First-principles data

Within DFT-PBEsol, PZT 50/50 (Pb₂ZrTiO₆) in No. 87 is found to have a hole mass (harmonic mean over directions) of 0.658 m_e.
Within DFT-r2SCAN, a two-dimensional (2D) nanosheet of germanium telluride (GeTe) is found to have an ionization potential of 4.32 eV.
Within PET-MAD-S 1.6 (machine-learned potential), GeSi₅N₈ in No. 6 (+3% biaxial strain in the (010) plane) is found to have an energy relative to the unstrained cell of 30.53 meV/atom and a mean in-plane stress, positive in tension of 14.66 GPa.
K2NiF4-type Ca2GeO4 in I4/mmm (at 10 GPa) was studied in HSE03, where its theoretical smallest direct gap equals 5.990 eV.
Within PET-MAD-S 1.6 (machine-learned potential), copper (Cu) in No. 225 is found to have a shear modulus (Hill average) of 44.25 GPa, a Young's modulus (Hill average) of 119.4 GPa, an elastic constant C11 of 164.2 GPa, an elastic constant C12 of 115.8 GPa, an elastic constant C44 of 66.26 GPa and a Poisson's ratio (Hill average) of 0.349. Measurements on it find a shear modulus of 46 GPa (fcc), a Young's modulus of 130 GPa (soft), a C11 of 171 GPa (single crystal, 298 K), a C12 of 123 GPa (fcc, single crystal, 298 K), a C44 of 75.6 GPa (cubic, single crystal) and a Poisson's ratio of 0.35 (annealed).
Within DFT (LDA), AlGa₃N₄ in No. 8 is found to have a volume of 10.9 Å³ per atom.
BiSb₅Te₆ in No. 156 (+0.8% biaxial strain in the (0001) plane) was studied in PBE+D3(BJ), where its strain normal to the (0001) plane equals -0.859 %.
neodymium oxybromide (NdOBr) in No. 67 (+1.5% uniaxial strain along [100], other dimensions held) was studied in DFT-PBEsol (remark: doubtful: the gap is so narrow that the bands may be inverted), where its mean electron mass equals 5.15 electron masses.
Within r2SCAN+rVV10, Pb₂SbTaO₆ in No. 25 (remark: doubtful) is found to have a hole mass (harmonic mean over directions) of 1.267 m_e.
Within DFT-PBEsol, CdZnTeSe in R3m (+1.2% shear strain between [1-100] and [0001]) is found to have a theoretical smallest direct gap of 0.640 eV.
K₂Na₂OCl₂ in No. 139 was studied in DFT-PBEsol, where its volume equals 25.8 Å³ per atom.
Within DFT-PBEsol, Ni2Ga3 in P-3m1 is found to have a volume of 13.6 Å³ per atom. Experiment gives Ni2Ga3 (P-3m1) a volume of 13.89 Å³/atom (diffraction).